Simulation summary

Task: estimate the r²SCAN+D3(BJ)-ATM result for the (001) surface of In2O5V (Cmcm) (15.4 Å film).
Answer: largest spin moment on one atom 0.875 μB

Q: What does r²SCAN+rVV10 give for Sc2VAlO6 (R3)?
A: The largest spin moment on one atom is 1.584 μB.

Task: estimate the SOGGA11 result for BaCrO7P2 (P-1).
Answer: largest spin moment on one atom 3.706 μB

Q: What does PBEsol+U give for Ba6Ni5O15 (R32)?
A: The largest spin moment on one atom is 1.770 μB.

Q: What does GGA-PBEsol give for the (110) surface of Fe2Nb2O7 (C2/m) (10.0 Å film)?
A: The largest spin moment on one atom is 3.359 μB.

Task: estimate the r²SCAN+D3(BJ) result for a 2D sheet of S10Sn3V2 (C2/m) (1 layer).
Answer: largest spin moment on one atom 1.086 μB

Q: What does r2SCAN meta-GGA give for a substitutional titanium impurity at the molybdenum site (site 2 of 2) in Mo2O9Zn3 (P2_1/m) (1 in 4)?
A: The largest spin moment on one atom is 0.563 μB.

Q: What does r2SCAN meta-GGA give for the (110) surface of Ni2P2O7 (nickel pyrophosphate) (C2/m) (14.9 Å film) (remark: not the ground state)?
A: The largest spin moment on one atom is 1.734 μB.

Q: What does HSE12s give for HfMoO4 (Cmmm)?
A: The largest spin moment on one atom is 1.748 μB.

As measured, BaFe2P2O8 (R-3) has an ordered moment of 5 μB (for Fe, powder neutron diffraction).
Task: estimate the vdW-DF-cx result for BaFe2P2O8 (R-3).
Answer: largest spin moment on one atom 3.558 μB

Q: What does AK13 give for Ba3NiO4 (R-3c)?
A: The largest spin moment on one atom is 1.381 μB.

When NaCoF3 (Pnma) is measured, the ordered moment is 2.89 μB (for Co, at 4 K, by neutron diffraction, on a powder).
Q: What does r2SCAN meta-GGA give for NaCoF3 (Cmcm)?
A: The largest spin moment on one atom is 2.685 μB.

Task: estimate the TASK result for CsAgRuBr5Cl (P1).
Answer: largest spin moment on one atom 1.366 μB

Q: What does LDA+U give for F5NiY (C2/c) (remark: not the ground state)?
A: The largest spin moment on one atom is 1.762 μB.

Q: What does optB86b-vdW+U give for Ba3Cl2O5Tb2 (I4/mmm)?
A: The largest spin moment on one atom is 5.876 μB.

Task: estimate the GGA-PBEsol result for As6Rh7Yb4 (Im-3m).
Answer: largest spin moment on one atom 0.231 μB

Q: What does HSE06 hybrid DFT give for In4MgMnSe8 (R3m)?
A: The largest spin moment on one atom is 4.452 μB.

Q: What does OFR2 give for AlCoMn2 (F-43m) (remark: doubtful: the moment doesn't fit the electron count, so bands are partly filled on this k-mesh)?
A: The largest spin moment on one atom is 3.453 μB.

Task: estimate the HSE06 hybrid DFT result for the (110) surface of CoCrO4 (cobalt chromate) (Cmcm) (13.4 Å film) (remark: doubtful: two programs disagree under PBEsol).
Answer: largest spin moment on one atom 2.717 μB

Q: What does r2SCAN meta-GGA give for Cr4MgMnSe8 (F-43m)?
A: The largest spin moment on one atom is 4.378 μB.

Q: What does PBEsol+U give for Cl6Li2MnPb (R-3)?
A: The largest spin moment on one atom is 4.459 μB.

Task: estimate the r2SCAN meta-GGA result for Mo substituting for V (site 1 of 2) in LiPVO4F (P-1) (16.7% Mo) (remark: doubtful: two programs disagree under PBEsol).
Answer: largest spin moment on one atom 1.926 μB

Task: estimate the HSEsol result for AsBe26Te27 (F-43m).
Answer: largest spin moment on one atom 0.191 μB

Q: What does MVS give for BrEuI (Pnma)?
A: The largest spin moment on one atom is 6.667 μB.